Computed values

We ran PET-OMat-S (machine-learned potential) on In2AlP3 (P3m1) and found that its mean atomic volume is 24 Å^3/atom.
We ran rVV10 on TaPtSi2 (Pmn21) and found that its density of states within about 0.2 eV of the Fermi energy is 0.532 states/eV per atom.
When a 2D slab of ZrSSe is calculated with HSE06 hybrid DFT (remark: doubtful), the conduction band minimum below the vacuum level is 4.9 eV.
When L12 TiPt3 (Pm-3m) is calculated with PET-OMat-S (machine-learned potential), the incompressibility is 228 GPa.
We ran DFT (PBEsol) on ordered Si0.5Ge0.25Sn0.25 (P-4m2) (biaxially strained by +1% in the (110) plane, cell otherwise fixed) and found that its elastic strain energy is 2.241 meV per atom and its mean in-plane normal stress in the tension-positive convention is 1.563 GPa.
We ran DFT (PBE) on auricupride (AuCu3) (under biaxial strain of -0.8% in the (001) plane) and found that its mean atomic volume is 13 Å^3/atom. In experiments on unstrained AuCu3 (Pm-3m), the volume is 13.08 Å³/atom (diffraction).
We ran PET-MAD-S 1.6 (machine-learned potential) on Zn2STe (P3m1) (P3m1 order with 12% unlike pairs) and found that its mean atomic volume is 24 Å^3/atom.
When Ru2Ir (Immm) is calculated with optB88-vdW (remark: doubtful: it includes the strain energy of another functional's geometry), the formation energy per atom is 0.0 eV/atom.